First-principles data

CuAu-ordered CuInS₂, biaxially strained by -1% in the (001) plane | BEEF-vdW | volume 22 Å³ per atom [lab value: unstrained CuInS2 (I-42d): volume 21.04 Å³/atom (diffraction)]